DFT results

HSE06 predicts that Sr2HfRuO6 (strontium hafnium ruthenium oxide) (C2/m) (+4.5% biaxial strain in the (001) plane) has a magnetic moment per atom of 0.20 Bohr magnetons per atom.
GW (G0W0 from PBE) gives LiNbO2 (P63/mmc) (+1% biaxial strain in the (11-20) plane) a calculated lowest direct band-gap energy E_dir of 2.340 eV.
PBE+D3(BJ) predicts that ordered In0.25Ga0.75P (R3m) has an E_form of -0.37 eV/atom.
PET-OMAD-S (machine-learned potential) predicts that TiNbGe4 (titanium niobium germanide) (Amm2) (remark: without LO-TO splitting) has a highest phonon wavenumber at q = 0 (without LO–TO splitting) of 265 1/cm.
PET-OMat-S (machine-learned potential) predicts that Al2GaInSc8N12 (P-1) (-4.5% biaxial strain in the (001) plane) has a mean atomic volume of 10.2 Å³ per atom.
PET-OMat-S (machine-learned potential) gives FePd (iron palladium) (R-3m) (-3% biaxial strain in the (10-10) plane) a mean atomic volume of 13.5 Å³ per atom.
r²SCAN predicts that wurtzite indium antimonide (P63mc) has a bulk modulus B of 43 GPa. Experiment gives InSb (zincblende, F-43m) a bulk modulus of 47.4 GPa.
PBE gives TiAl (titanium aluminide) (R-3m) a ρ of 3.697 g/cm³, a mean NN distance of 2.867 angstrom, a cell parameter a of 2.884 angstrom, a lattice constant c of 14.00 angstrom and a minimum Al–neighbor distance d_min of 2.867 angstrom. Experimentally, TiAl (L1_0, P4/mmm) has a density of 3.89 g/cm³.
PBE predicts that Li4GeCS6 (Cm) has a bulk modulus B of 25 GPa.
PET-MAD-S 1.6+D3(BJ) (machine-learned potential) gives ordered Ta1.5Nb0.5O5 (Pm) (+4.5% shear strain between [100] and [010]) a ΔE vs. the undeformed cell of 4.946 meV per atom and a τ_shear of 2.561 GPa.
PBEsol gives zinc blende tin carbide (F-43m) (+0.8% uniaxial strain along [110]) a ρ of 6.775 g/cm³, a mean NN distance of 2.181 angstrom, a distance from carbon to the closest atom in its first coordination shell of 2.181 angstrom, a maximum first-shell bond length around carbon of 2.186 angstrom and an average transverse strain of -0.123 %.
MACE-MPA-0 (machine-learned potential) gives TiSnO4 (titanium tin oxide) (Cmmm) a mean atomic volume of 11.6 Å³ per atom.
PET-OMAD-S (machine-learned potential) predicts that InY3Al2N6 (indium yttrium aluminum nitride) (P3m1) has a bulk modulus B of 130 GPa.
PBE predicts that CaHg2Sb2 (calcium mercury antimonide) (I4/mmm) (at 4 GPa) has a N(E) within ~0.2 eV of E_F of 0.451 states/eV per atom.
MEAM (force field) gives MnFe2Co4Ni5 (Pmm2) a Voigt–Reuss–Hill shear modulus of 84.42 GPa and an E_VRH of 221.4 GPa.
RPBE gives CaHCl (P4/nmm) (on the lattice of SrHCl) a calculated lowest direct band-gap energy E_dir of 4.293 eV.
LDA gives a sheet of CoC2N2S2 (+2% biaxial strain in its plane) a calculated band-gap energy of 0.00 eV.
PBEsol gives a 2D slab of BN (boron nitride) an electron affinity of 1.26 eV.
PBE predicts that ErAs (erbium arsenide) (F-43m) has a mean atomic volume of 34.0 Å³ per atom. In the lab, ErAs (Fm-3m) shows a volume of 23.54 Å³/atom (diffraction).
r²SCAN gives Mg4HfTiO8 (magnesium hafnium titanium oxide) (P2221) (+2.4% biaxial strain in the (001) plane) a maximum first-shell bond length around hafnium of 2.137 angstrom and a strain component in the direction normal to (001) of -2.685 %.
r²SCAN+D3(BJ) gives HfTiS4 (P-3m1) (+2% biaxial strain in the (0001) plane, other dimensions held) (remark: without LO-TO splitting) a highest phonon wavenumber at q = 0 (without LO–TO splitting) of 348 1/cm.
PBEsol gives intermetallic Li7Mg (P-6m2) a cell parameter a of 6.075 angstrom.
SevenNet-0 (machine-learned potential) predicts that Zn2Cd2Se3Te (P3m1) has a bulk modulus B of 45 GPa.
r²SCAN gives VTi3Si2Ge2 (Pmmm) (-0.8% biaxial strain in the (001) plane) a mean atomic volume of 14.7 Å³ per atom.
r²SCAN gives Ta2NbP3 (P-62c) an E_form of -0.47 eV/atom.
LDA predicts that MgCdNi4O8 (magnesium cadmium nickel oxide) (F-43m) has a N(E) within ~0.4 eV of E_F of 0.616 states/eV per atom, a spin polarisation near the Fermi level of 50.40 % and a largest local magnetic moment (spin contribution) of 0.597 μ_B.
PBE predicts that BaPbHf2O6 (Pmm2) (remark: doubtful) has an orientationally averaged effective hole mass (harmonic average) of 1.638 m_e.
rev-vdW-DF2 gives SnMoS4 (tin molybdenum sulfide) (P3m1) (at 2 GPa) a cell parameter a of 3.447 angstrom, a lattice constant c of 11.35 angstrom, a ρ of 4.878 g/cm³, a mean NN distance of 2.491 angstrom, a distance from tin to the closest atom in its first coordination shell of 2.525 angstrom and a maximum first-shell bond length around tin of 2.529 angstrom.
SevenNet-l3i5 (machine-learned potential) gives SrPbHf2O6 (strontium lead hafnium oxide) (Fm-3m) a lowest zone-center optical phonon frequency (negative if imaginary) of -151.2 1/cm.
r²SCAN+D4 gives AgBr (silver bromide) (Fm-3m) a calculated lowest direct band-gap energy E_dir of 3.258 eV. As measured, AgBr (phase not stated) has a smallest direct gap of 4.44 eV (4.2 K, exciton peak plus binding energy, optical absorption).
PBE predicts that HfTi2N3 (hafnium titanium nitride) (I4/mmm) (+0.75% biaxial strain in the (001) plane) has a N(E) within ~0.2 eV of E_F of 0.391 states/eV per atom, a ΔE vs. the undeformed cell of 2.229 meV per atom and an average in-plane stress (tensile positive) of 4.616 GPa.
PBE gives Sc5In2N7 (scandium indium nitride) (I4/mmm) (remark: doubtful: the gap is so narrow that the bands may be inverted) an electron effective mass m* of 0.25 m_e.